Computed values

[optB88-vdW] cubic cesium lead trichloride (#221): isotropic shear modulus = 10.4 GPa, isotropic Young's modulus = 27.5 GPa, isotropic Poisson's ratio = 0.318, elastic constant C11 = 59.1 GPa, elastic constant C12 = 8.3 GPa, elastic constant C13 = 8.3 GPa; vs lab value: shear modulus = 5.67 GPa (cubic perovskite, single crystal, 323 K, isotropic Hill average from single-crystal elastic constants, ultrasonic pulse), Poisson's ratio = 0.373 (cubic perovskite, 323 K, Hill average of single-crystal constants, pulse ultrasonic elastic constants)
[GGA-PBEsol] hcp ruthenium metal: isotropic shear modulus = 216 GPa, isotropic Young's modulus = 538 GPa, isotropic Poisson's ratio = 0.243, elastic constant C11 = 630 GPa, elastic constant C12 = 206 GPa, elastic constant C13 = 191 GPa; vs lab value: shear modulus = 172 GPa, Young's modulus = 414 GPa (annealed), Poisson's ratio = 0.25 (hcp), C11 = 563 GPa (hcp, 300 K), C12 = 188 GPa (hcp, 300 K), C13 = 168.2 GPa (hcp, single crystal, 298 K, adiabatic)
[optB86b-vdW] rock-salt CsH (Fm-3m): isotropic shear modulus = 7.48 GPa, isotropic Young's modulus = 18.2 GPa, isotropic Poisson's ratio = 0.217, elastic constant C11 = 28.5 GPa, elastic constant C12 = 1.8 GPa, elastic constant C13 = 1.8 GPa
[BLYP] C54 titanium disilicide (#70): isotropic shear modulus = 91.5 GPa, isotropic Young's modulus = 217 GPa, isotropic Poisson's ratio = 0.187, elastic constant C11 = 241 GPa, elastic constant C12 = 20.5 GPa, elastic constant C13 = 80.5 GPa; vs lab value: shear modulus = 115 GPa, Young's modulus = 255.6 GPa (ceramic, 293 K, hot pressed, grain size 20-30 um), Poisson's ratio = 0.188 (single crystal, Hill average of Nakamura's measured elastic constants)
[OFR2] chalcopyrite copper gallium disulfide: isotropic shear modulus = 36.9 GPa, isotropic Young's modulus = 96.9 GPa, isotropic Poisson's ratio = 0.312, elastic constant C11 = 113 GPa, elastic constant C12 = 66.6 GPa, elastic constant C13 = 73.8 GPa
[optB88-vdW] Bi4Si3O12 (I-43d): isotropic shear modulus = 52.9 GPa, isotropic Young's modulus = 126 GPa, isotropic Poisson's ratio = 0.192, elastic constant C11 = 146 GPa, elastic constant C12 = 29.3 GPa, elastic constant C13 = 29.3 GPa
[r²SCAN+D4] CaZn2 (#74): isotropic shear modulus = 27.7 GPa, isotropic Young's modulus = 70.5 GPa, isotropic Poisson's ratio = 0.273, elastic constant C11 = 120 GPa, elastic constant C12 = 14.8 GPa, elastic constant C13 = 37.6 GPa
[r²SCAN+rVV10] A7 antimony: isotropic shear modulus = 28.9 GPa, isotropic Young's modulus = 69.9 GPa, isotropic Poisson's ratio = 0.210, elastic constant C11 = 104 GPa, elastic constant C12 = 25.8 GPa, elastic constant C13 = 23.2 GPa; vs lab value: shear modulus = 20.7 GPa (A7), Young's modulus = 78 GPa (293 K), Poisson's ratio = 0.25 (α-As type), C11 = 101 GPa (trigonal, single crystal, 298 K), C12 = 34.5 GPa (single crystal, 295 K), C13 = 26.1 GPa (trigonal, single crystal, 298 K, adiabatic)
[B3LYP] alpha-calcium fluoride: isotropic shear modulus = 41.1 GPa, isotropic Young's modulus = 106 GPa, isotropic Poisson's ratio = 0.286, elastic constant C11 = 162 GPa, elastic constant C12 = 42.4 GPa, elastic constant C13 = 42.4 GPa; vs lab value: shear modulus = 42.7 GPa, Young's modulus = 110 GPa, Poisson's ratio = 0.29 (fluorite, isotropic polycrystal average), C11 = 164 GPa (fluorite, single crystal), C12 = 44 GPa (single crystal, 298 K, adiabatic)
[revPBE] rock-salt barium monoxide (#225): isotropic shear modulus = 33.1 GPa, isotropic Young's modulus = 84.6 GPa, isotropic Poisson's ratio = 0.277, elastic constant C11 = 102 GPa, elastic constant C12 = 43.8 GPa, elastic constant C13 = 43.8 GPa; vs lab value: shear modulus = 36.7 GPa, Poisson's ratio = 0.297 (rock salt, 298 K, adiabatic, Hill average of single-crystal constants, ultrasonic pulse), C11 = 122 GPa (cubic, single crystal, 298 K), C12 = 50 GPa
[r²SCAN+D4] orthorhombic dinickel silicide: isotropic shear modulus = 75.4 GPa, isotropic Young's modulus = 203 GPa, isotropic Poisson's ratio = 0.348, elastic constant C11 = 268 GPa, elastic constant C12 = 166 GPa, elastic constant C13 = 160 GPa; vs lab value: Young's modulus = 160.88 GPa
[vdW-DF-cx] alpha-thallium metal: isotropic shear modulus = 7.12 GPa, isotropic Young's modulus = 20.0 GPa, isotropic Poisson's ratio = 0.408, elastic constant C11 = 42.5 GPa, elastic constant C12 = 34.5 GPa, elastic constant C13 = 28.1 GPa; vs lab value: shear modulus = 2.7 GPa, Young's modulus = 7.94 GPa (polycrystal, 298 K), Poisson's ratio = 0.45 (α-Tl, hcp), C11 = 40.8 GPa (single crystal, 300 K), C12 = 35.4 GPa (hexagonal, single crystal, 298 K, adiabatic), C13 = 29.9 GPa (hexagonal, single crystal, 298 K)
[vdW-DF3-opt2] cubic Sc2O3 (Ia-3): isotropic shear modulus = 82.6 GPa, isotropic Young's modulus = 214 GPa, isotropic Poisson's ratio = 0.298, elastic constant C11 = 276 GPa, elastic constant C12 = 127 GPa, elastic constant C13 = 127 GPa; vs lab value: shear modulus = 90 GPa (cubic, 293 K), Young's modulus = 241.24 GPa (ceramic, transparent, low porosity), Poisson's ratio = 0.288 (polycrystal, 99.8% dense, ultrasonic pulse-echo)
[revTPSS] lanthanum zirconate pyrochlore: isotropic shear modulus = 86.0 GPa, isotropic Young's modulus = 220 GPa, isotropic Poisson's ratio = 0.276, elastic constant C11 = 271 GPa, elastic constant C12 = 110 GPa, elastic constant C13 = 110 GPa; vs lab value: shear modulus = 94.2 GPa (pyrochlore, ceramic, 298 K, fully dense value, ultrasonic pulse-echo), Young's modulus = 239 GPa (powder), Poisson's ratio = 0.268 (pyrochlore, 298 K, ultrasonic pulse-echo)
[revPBE] α-Sn (Fd-3m): isotropic shear modulus = 20.3 GPa, isotropic Young's modulus = 50.4 GPa, isotropic Poisson's ratio = 0.246, elastic constant C11 = 52.2 GPa, elastic constant C12 = 23.5 GPa, elastic constant C13 = 23.5 GPa; vs lab value: C11 = 69 GPa (semiconducting form), C12 = 29.3 GPa (gray tin); Sn (I41/amd): shear modulus = 20.8 GPa, Young's modulus = 55 GPa (polycrystal, rolled); Sn (tetragonal, I41/amd): Poisson's ratio = 0.33 (298 K)
[r2SCAN meta-GGA] Li2B4O7 (I41cd): isotropic shear modulus = 45.8 GPa, isotropic Young's modulus = 101 GPa, isotropic Poisson's ratio = 0.106, elastic constant C11 = 129 GPa, elastic constant C12 = -3.5 GPa, elastic constant C13 = 27.1 GPa; vs lab value: C11 = 130.9 GPa (tetragonal), C12 = 1.5 GPa (tetragonal), C13 = 30 GPa (single crystal)
[RPBE] rock-salt NaCl (#225): isotropic shear modulus = 12.4 GPa, isotropic Young's modulus = 30.7 GPa, isotropic Poisson's ratio = 0.242, elastic constant C11 = 36.8 GPa, elastic constant C12 = 11.3 GPa, elastic constant C13 = 11.3 GPa; vs lab value: shear modulus = 15 GPa (halite), Young's modulus = 39.96 GPa, Poisson's ratio = 0.249 (NaCl type, polycrystal, Voigt average from single-crystal elastic constants), C11 = 48.7 GPa (cubic, single crystal, 298 K), C12 = 12.4 GPa (single crystal, 298 K, adiabatic)
[GGA-PBE] Cr3Si (trichromium silicide) (#223): isotropic shear modulus = 155 GPa, isotropic Young's modulus = 384 GPa, isotropic Poisson's ratio = 0.241, elastic constant C11 = 481 GPa, elastic constant C12 = 130 GPa, elastic constant C13 = 130 GPa; vs lab value: shear modulus = 137 GPa, Young's modulus = 350 GPa, Poisson's ratio = 0.286, C11 = 416 GPa, C12 = 98.7 GPa
[r2SCAN meta-GGA] fcc Ca (Fm-3m): isotropic shear modulus = 9.09 GPa, isotropic Young's modulus = 23.3 GPa, isotropic Poisson's ratio = 0.282, elastic constant C11 = 22.6 GPa, elastic constant C12 = 15.4 GPa, elastic constant C13 = 15.4 GPa; vs lab value: shear modulus = 7.9 GPa (α (A1), 298 K), Young's modulus = 20.6 GPa, Poisson's ratio = 0.31 (polycrystal, 295 K), C11 = 27 GPa, C12 = 18.22 GPa (inelastic neutron scattering)
[vdW-DF2] lacunar spinel GaS8V4 (#216): isotropic shear modulus = 39.9 GPa, isotropic Young's modulus = 98.9 GPa, isotropic Poisson's ratio = 0.240, elastic constant C11 = 105 GPa, elastic constant C12 = 42.6 GPa, elastic constant C13 = 42.6 GPa
[BLYP] HoMnO3 (P63cm): isotropic shear modulus = 72.7 GPa, isotropic Young's modulus = 187 GPa, isotropic Poisson's ratio = 0.289, elastic constant C11 = 209 GPa, elastic constant C12 = 91.7 GPa, elastic constant C13 = 115 GPa
[vdW-DF3-opt2] hcp terbium metal: isotropic shear modulus = 24.3 GPa, isotropic Young's modulus = 61.2 GPa, isotropic Poisson's ratio = 0.260, elastic constant C11 = 74.2 GPa, elastic constant C12 = 23.4 GPa, elastic constant C13 = 25.6 GPa; vs lab value: shear modulus = 22.1 GPa (α, close-packed hexagonal, 300 K), Young's modulus = 57 GPa (polycrystal, 298 K), Poisson's ratio = 0.261, C11 = 67.88 GPa (single crystal, 295 K, ultrasonic pulse superposition), C12 = 24.65 GPa (295 K, measured values compiled by Hearmon), C13 = 21.8 GPa (hexagonal, single crystal, 298 K)
[revPBE+D3] wolframite InTaO4 (P2/c): isotropic shear modulus = 68.9 GPa, isotropic Young's modulus = 182 GPa, isotropic Poisson's ratio = 0.322, elastic constant C11 = 245 GPa, elastic constant C12 = 141 GPa, elastic constant C13 = 139 GPa
[PBE0] chalcopyrite ZnSiP2 (I-42d): isotropic shear modulus = 58.4 GPa, isotropic Young's modulus = 145 GPa, isotropic Poisson's ratio = 0.241, elastic constant C11 = 148 GPa, elastic constant C12 = 62.1 GPa, elastic constant C13 = 68.3 GPa